Calculated properties

## SnGeSi2O8 (space group Immm)
DFT (LDA) results
formation energy from the elements: -2.52 eV per atom

## Pd2PtTe3Se3 (space group R3)
MACE-MPA-0 (machine-learned potential) results
formation energy from the elements: -0.35 eV per atom

## AgBiSF2 (space group Cmcm)
DFT (LDA) results
formation energy from the elements: -1.44 eV per atom

## Sr2Y2AgAuSe2Te4 (space group Amm2)
DFT-r2SCAN results
formation energy from the elements: -1.51 eV per atom

## ZnZr2Ag2 (space group I4/mmm, no. 139)
DFT-r2SCAN results
formation energy from the elements: -0.12 eV per atom

## RhNaSe2 (space group R3m, no. 160)
PET-MAD-S 1.6+D3(BJ) (machine-learned potential) results
formation energy from the elements: -0.75 eV per atom

## Ba3AsBr3 (space group Pm-3m, no. 221)
DFT-r2SCAN results
formation energy from the elements: -2.23 eV per atom

## Pt3Fe (space group P4/mmm, no. 123)
MACE-MPA-0 (machine-learned potential) results
formation energy from the elements: -0.21 eV per atom
expt.: Pt3Fe (Pm-3m): formation enthalpy -82.6 kJ/mol (give or take 0.024)

## Mg5S3SeTe (space group R3m, no. 160)
MACE-MPA-0 (machine-learned potential) results
formation energy from the elements: -1.25 eV per atom

## Pb7Si (space group R3m, no. 160)
DFT-PBEsol results
formation energy from the elements: 0.38 eV per atom

## NiRh3La2 (space group R-3m, no. 166)
DFT-PBEsol results
formation energy from the elements: -0.62 eV per atom

## BaZnSiGe2 (space group I4mm)
DFT (LDA) results
formation energy from the elements: -0.35 eV per atom

## NbLuN2 (space group P63/mmc, no. 194)
DFT-HSE06 results
formation energy from the elements: -1.62 eV per atom

## Zr2TiSe3H3I3 (space group Cm)
rVV10 results
formation energy from the elements: -0.99 eV per atom

## CuPt5Mg2 (space group I4/mmm, no. 139)
DFT-HSE06 results
remark: doubtful: it includes the strain energy of another functional's geometry
formation energy from the elements: -0.67 eV per atom

## Ga5N4Sb (space group R3m, no. 160)
r2SCAN+SOC results
formation energy from the elements: -0.40 eV per atom